PET-OMat-S (machine-learned potential) run on TiMnCoSn (F-43m, cubic), +1.5% biaxial strain in the (001) plane finished: V/N = 14.3 Å³/atom
DFT-PBEsol run on Pb3CdSe2Te2 (R3m) finished: calculated minimum direct band gap = 1.077 eV
N12 run on L10 AuCu finished: DOS within ~0.2 eV of E_F = 0.281 states/eV per atom
DFT-PBEsol run on RbHS (Cmcm, orthorhombic), +2% biaxial strain in the (001) plane finished: calculated minimum direct band gap = 2.937 eV
DFT-r2SCAN run on ScPdCuGe2 (I-4m2, tetragonal), -3.6% biaxial strain in the (001) plane finished: out-of-plane strain normal to (001) = 3.603 %
EAM (force field) run on B11 TiCu, +4.5% shear strain between [100] and [001] finished: lowest ω_opt(Γ) (< 0 if imaginary) = 162.1 cm⁻¹
MS2 run on rhombohedral Ca3SiO5, +1% uniaxial strain along [0001], other dimensions held finished: calculated minimum direct band gap = 3.505 eV
vdW-DF-cx run on MnO (Cmc21, orthorhombic), -3% biaxial strain in the (001) plane (remark: doubtful: the gap is so narrow that the bands may be crossed or inverted) finished: calculated bandgap energy = 0.07 eV [measured: unstrained MnO (Fm-3m): band gap = 4.1 eV (powder, O K-edge x-ray emission and absorption)]
mBEEF run on HgHfO3 (R-3c, rhombohedral) (remark: doubtful: it includes the strain energy of another functional's geometry) finished: formation energy per atom = -2.35 eV/atom
DFT-r2SCAN run on Ti3Pt2Si (P4/mmm, tetragonal) finished: lowest ω_opt(Γ) (< 0 if imaginary) = 65.98 cm⁻¹
DFT-r2SCAN run on ScIn2S4Br (C2/m, monoclinic), on the lattice of ScBi2S4Br finished: calculated minimum direct band gap = 0.807 eV
DFT-r2SCAN run on Cu2InAlS4 (I-42m) finished: average electron effective mass = 0.20 m_e
DFT-HSE06 run on Hg4SeTe3 (Pm), on the lattice of Cd4SeTe3 finished: calculated bandgap energy = 0.00 eV
BEEF-vdW run on Ti5Pd (P4/mmm, tetragonal) finished: formation energy per atom = -0.17 eV/atom
MACE-MPA-0 (machine-learned potential) run on Ba2Pd3 (Immm, orthorhombic) finished: lowest ω_opt(Γ) (< 0 if imaginary) = 59.95 cm⁻¹
PET-OMAD-S (machine-learned potential) run on MgPt6Cu (Fm-3m, cubic) finished: lowest ω_opt(Γ) (< 0 if imaginary) = 72.91 cm⁻¹
DFT (LDA) run on In2Ga2N3As (Pm) (remark: doubtful: it includes the strain energy of another functional's geometry) finished: formation energy per atom = -0.19 eV/atom
MGGAC run on ZnAlAsS (R3m, rhombohedral), +1% biaxial strain in the (10-10) plane finished: calculated minimum direct band gap = 2.370 eV
DFT-r2SCAN run on B4NP2As (Pmm2) finished: mass density = 3.788 g/cm^3, average nearest-neighbor distance = 1.878 Å, cell parameter a = 3.110 Å, lattice parameter b = 3.119 Å, lattice parameter c = 8.772 Å, B-site bond distance averaged over the first neighbor shell = 1.889 Å
DFT-r2SCAN run on Cu2SnTe3 (Imm2, orthorhombic), +2% biaxial strain in the (010) plane (remark: without LO-TO splitting) finished: maximum zone-center phonon frequency (no LO-TO splitting) = 181 cm⁻¹
WC run on WRu2Zn (P4/mmm, tetragonal) finished: DOS within ~0.2 eV of E_F = 0.534 states/eV per atom, Fermi-surface average of v_F = 3.803 10⁵ m/s
PET-MAD-S 1.6 (machine-learned potential) run on RbBrF2 (R-3m) finished: stiffness matrix element C11 = 27.82 GPa, stiffness matrix element C12 = 14.33 GPa, stiffness matrix element C13 = 14.64 GPa, stiffness matrix element C33 = 22.30 GPa, stiffness matrix element C44 = -1.45 GPa
DFT-HSE06 run on RbNa2Sc3S6 (Cm) finished: formation energy per atom = -1.89 eV/atom
TASK run on Mg5Se3Te2 (Imm2, orthorhombic) finished: average electron effective mass = 0.41 m_e